Simulation summary

1. CsInBr₃ (space group Imm2): r2SCAN atomic volume 45.0 Å3/atom
2. Hf₂VMoGa₂ (space group P-4m2): PET-OMat-S (machine-learned potential) atomic volume 17.2 Å3/atom
3. Lu₃Pd₆Ag₂Au (space group C2/m): HSE06 atomic volume 17.4 Å3/atom
4. Ca₂IrInN (space group P4/mmm): rMS-RPBEl atomic volume 20.7 Å3/atom
5. V₄Ni (space group C2/m), -1.5% biaxial strain parallel to (001): HSE06 atomic volume 12.2 Å3/atom
6. ZrZn₂ (space group P-62m): SevenNet-0 (machine-learned potential) atomic volume 17.4 Å3/atom [measured: ZrZn2 (Fd-3m): volume 16.86 Å³/atom (diffraction)]
7. ceria (CeO₂) (space group Fm-3m): optB88-vdW atomic volume 13.9 Å3/atom [measured: volume 13.20 Å³/atom (diffraction)]
8. CoPt3O6 (space group Cmmm), at 4 GPa: PBEsol (remark: not the ground state) atomic volume 10.8 Å3/atom
9. CaMgGe (space group F-43m): BLYP+D3 atomic volume 25.3 Å3/atom
10. IrSnTe (space group P2₁/c), -4.5% biaxial strain parallel to (001): PBEsol atomic volume 21.0 Å3/atom
11. Sr₃STe₂ (space group C2/m): r2SCAN atomic volume 34.1 Å3/atom
12. FeTaTe3 (space group P21/m): HSE06+D3(BJ) atomic volume 24.7 Å3/atom [measured: FeTaTe3 (P21): volume 25.28 Å³/atom (diffraction)]